DFT results

At the DFT (r2SCAN) level, akimotoite (MgSiO3) [R-3] (+3% uniaxial strain along [0001]) shows a lattice constant a of 4.714 Å, a lattice constant c of 13.94 Å, a density of 3.728 g/cm³, a mean distance to the nearest neighbour of 1.817 Å, a shortest distance from Si to its first shell of neighbours of 1.771 Å and a longest distance from Si to its first shell of neighbours of 1.829 Å. In the lab, unstrained MgSiO3 (ilmenite type, R-3) shows a = 4.728, c = 13.559 Å. In the lab, unstrained MgSiO3 (ilmenite, R-3) shows a density of 3.81 g/cm³ (from X-ray cell).
According to DFT (PBEsol), BaZrAg intermetallic [P4/nmm, tetragonal] has a formation energy of 0.10 eV/atom.
According to AM05, Ag2GeTe3 [Cmc21, orthorhombic] (remark: doubtful: it includes the strain energy of another functional's geometry) has a formation energy of -0.04 eV/atom.
At the vdW-DF-cx level, Y3SbSe2 [Immm, orthorhombic] (remark: doubtful: it includes the strain energy of another functional's geometry) shows a formation energy of -1.65 eV/atom.
According to hybrid DFT (HSE06), the titanium platinum silicide TiPtSi [F-43m, cubic] (remark: doubtful: it includes the strain energy of another functional's geometry) has a formation energy of -1.12 eV/atom.
According to hybrid DFT (HSE06), the zirconium nickel boride ZrNi3B [Pm-3m, cubic] (remark: without LO-TO splitting) has a highest zone-center phonon frequency of 612 cm-1.
At the PET-MAD-S 1.6 (machine-learned potential) level, TaVCN [P-3m1, trigonal] shows an elastic constant C44 of 244.1 GPa, a Poisson's ratio (Hill average) of 0.207, a longitudinal speed of sound in a polycrystal of 6.932 km/s, a transverse speed of sound in a polycrystal of 4.214 km/s and an elastic Debye temperature of 641.7 K.
At the MS-PBEl level, TiTe3 [P4/mmm] (remark: doubtful) shows a mean Fermi velocity of 8.181 10⁵ m/s.
At the PBEsol+DMFT level, the hafnium niobium arsenide Hf2NbAs [P4/mmm, tetragonal] shows a largest lasting moment of a d shell in the paramagnet of 0.100 μB, a largest instantaneous moment of a d shell of 1.690 μB and a mass enhancement of the quasiparticles of 1.051.
At the DFT (PBEsol) level, Mg3BeP2O [P4/mmm, tetragonal] shows a formation energy of -0.82 eV/atom.
At the rVV10 level, MoCo intermetallic [Pmma, orthorhombic] shows a volume of 13.2 Å³/atom.
According to DFT (r2SCAN), KAl2NbO6 [C2/m] has a density of 4.012 g/cm³, a mean distance to the nearest neighbour of 1.933 Å, a lattice constant a of 13.98 Å, a lattice constant b of 5.197 Å, a lattice constant c of 7.144 Å and a β of the conventional cell of 115.9 °.
At the DFT (r2SCAN) level, the zinc sulfide ZnS [P63mc, hexagonal] (uniaxial [1-100] strain of +1%) shows a volume of 19.7 Å³/atom. Measurements on unstrained ZnS (16-layer polytype, P63mc) find a volume of 19.78 Å³/atom (diffraction).
According to WC, NbMo intermetallic [Cmmm, orthorhombic] has a density of states within about 0.2 eV of the Fermi level of 0.630 states/eV per atom and a mean Fermi velocity of 7.507 10⁵ m/s.
According to DFT (r2SCAN), ordered HgSe0.75Te0.25 [R3m, rhombohedral] has a formation energy of -0.23 eV/atom.
According to SOGGA, Li2Zn3 [P-3m1] has a volume of 15.1 Å³/atom.
According to DFT (r2SCAN), GaSbO4 [P2/c, monoclinic] has a lowest optical phonon at the zone centre (negative if imaginary) of 166.1 cm⁻¹.
According to r²SCAN+SOC, LaAg3Al2 intermetallic [P6/mmm, hexagonal] has a density of states within about 0.2 eV of the Fermi level of 0.486 states/eV per atom.
According to DFT (LDA), the calcium zirconium lead oxide CaZrPbO5 [P-1, triclinic] has a volume of 13.6 Å³/atom.
At the DFT (r2SCAN) level, CuAl3N2S2 [P-4m2, tetragonal] shows a mean electron effective mass of 0.35 m_e.
According to hybrid DFT (HSE06), ordered CsBa0.5Sr0.5F3 [Fm-3m, cubic] has a calculated band gap of 7.73 eV.
At the MACE-MPA-0 (machine-learned potential) level, Nd3SiN [Pm-3m, cubic] shows a lowest optical phonon at the zone centre (negative if imaginary) of 58.13 cm⁻¹.
At the HISS+SOC level, the nickel silver tin antimonide Ni2Ag2SnSb [P4mm, tetragonal] shows a volume of 16.9 Å³/atom.
According to r²SCAN+rVV10, NbIrCo2 [P4/mmm] (+1.6% biaxial strain in the (110) plane, other dimensions held) has a density of states within about 0.2 eV of the Fermi level of 0.686 states/eV per atom, a mean Fermi velocity of 3.393 10⁵ m/s, an energy relative to the unstrained cell of 13.24 meV/atom and a mean in-plane stress, positive in tension of 9.924 GPa.